silver cadmium gallium telluride Ag3Cd3Ga11Te20 [#146]
functional: HSE06 hybrid DFT
calculated E_g: 1.66 eV

intermetallic Hf4TaMo7 [#166]
functional: r2SCAN meta-GGA
shear modulus: 72 GPa
Young's modulus E: 194 GPa

beta-Ta2N (10-11)
functional: r2SCAN meta-GGA
surface energy: 2.94 J m-2

NOPF6 [#4]
functional: r²SCAN+rVV10
formation energy from the elements: -2.14 eV atom⁻¹

D019 SnFe3 (10-10)
functional: r2SCAN meta-GGA
work function Φ: 4.52 eV

Te2S [#5]
functional: HSE06 hybrid DFT
calculated E_g: 1.37 eV

strontium nickel oxide Sr6Ni5O15 [#155]
functional: r²SCAN+U, quasi-harmonic to first order
α_c (300 K, r²SCAN+U): 9.1 10⁻⁶/K

orthorhombic MgGeN2 (210)
functional: r2SCAN meta-GGA
remark: may be polar
surface energy: 2.05 J m-2

LiPtO5As [#2]
functional: HSE06 hybrid DFT
calculated minimum direct energy gap: 1.87 eV

TiPdPb [F-43m], (211) surface
functional: r2SCAN meta-GGA
remark: may be polar
surface energy: 1.43 J m-2

W4Se5S3 [#160]
functional: r²SCAN+rVV10
static dielectric constant ε_0: 11.5

gallium bismuth antimonide Ga4BiSb3 [#160]
functional: r2SCAN meta-GGA
shear modulus: 32 GPa
Young's modulus E: 79 GPa

Cd2CuTlSb2S6 [#121]
functional: r2SCAN meta-GGA
crystal density: 5.07 g cm⁻³
E_compound − E_competing phases: 14 meV per atom
cohesive energy E_c: 3.08 eV atom⁻¹

CoO2H [#62]
functional: r²SCAN+rVV10
volume: 7.7 Å^3/atom
expt.: CoO2H (P63/mmc): volume 7.77 Å³/atom (diffraction)

magnesium cadmium tin phosphide MgCdSn2P4 [#82]
functional: DD-r²SCANH with spin-orbit coupling
calculated E_g: 1.87 eV

Rb3ReO5 [P212121]
functional: r²SCAN0
net magnetization: 0.00 μB per atom